{"formula": "Al2 Ru1", "sg": "I4/mmm", "case": "antimony-for-ruthenium substitution, 1 in 9", "xc": "DFT (r2SCAN)", "mean dopant–neighbour distance over the 14 closest atoms [angstrom]": 2.926, "relative change in volume per atom [%]": 4.609}
{"formula": "Ba2 Br1 In1 O3", "sg": "P4/nmm", "xc": "hybrid DFT (HSE06)", "unit-cell parameter a [angstrom]": 4.249, "lattice parameter c [angstrom]": 15.75, "ρ [g/cm³]": 6.042, "mean distance to the closest neighbouring atom [angstrom]": 2.430, "closest atom–atom distance [angstrom]": 2.079}
{"formula": "wurtzite-stannite Ag2ZnGeS4(010) slab", "case": "13.9 Å film", "xc": "hybrid DFT (HSE06)", "IP [eV]": 5.93}
{"formula": "L12 TiPd3", "case": "sodium-for-titanium substitution, 25% Na", "xc": "DFT (r2SCAN)", "remark": "doubtful: the average over energy may be far from the value at the Fermi level itself, and can even change the other way", "density of electronic states g(E) within roughly 0.4 eV on either side of the Fermi level [states/eV per atom]": 0.652}
{"formula": "BSeS", "sg": "P-1", "case": "Sb substituting for Se, 1 in 12", "xc": "r2SCAN+D3(BJ)", "total spin magnetic moment of the cell [Bohr magnetons]": 1, "maximum site-projected spin moment [Bohr magnetons]": 0.178}
{"formula": "Mo1 N3 Ta2", "sg": "Pmc21", "case": "neutral nitrogen vacancy defect (next to 2 Mo and 3 Ta), 24-atom cell, from the pure elements", "xc": "DFT (PBEsol)", "formation energy E_f [eV]": 2.05}
{"formula": "SrPb3", "sg": "Pm-3m", "xc": "hybrid DFT (HSE06)", "cell volume per atom [A^3/atom]": 31.3, "experiment": "SrPb3 (P4/mmm): volume 30.84 Å³/atom (diffraction)"}
{"formula": "K3 N1 O3", "sg": "I4cm", "case": "strontium-for-potassium substitution (6-fold site), 16.7% Sr", "xc": "hybrid DFT (HSE06)", "computed energy separation between the highest filled and lowest empty states [eV]": 0.000, "total spin magnetic moment of the cell [Bohr magnetons]": 1, "maximum site-projected spin moment [Bohr magnetons]": 0.243}
{"formula": "Ge4 Hf2 O16 Ti1 Zr1", "sg": "Pmm2", "xc": "SevenNet-0 (machine-learned potential)", "formation energy per atom [eV per atom]": -2.45}
{"formula": "As8 Sc3 Y5", "sg": "R-3m", "xc": "PET-OMAD-S (machine-learned potential)", "cell volume per atom [A^3/atom]": 22.3}
{"formula": "trititanium aluminide", "sg": "P63/mmc", "case": "magnesium-for-aluminum substitution, 1 in 6", "xc": "hybrid DFT (HSE06)", "remark": "doubtful: it includes the strain energy of another functional's geometry", "energy of substitution [eV]": 2.03}
{"formula": "Li1 O9 Ru2 Sr3", "sg": "P-3", "case": "neutral strontium vacancy defect (site 1 of 2), 45-atom cell, from the pure elements", "xc": "DFT (PBEsol)", "formation energy E_f [eV]": 6.68}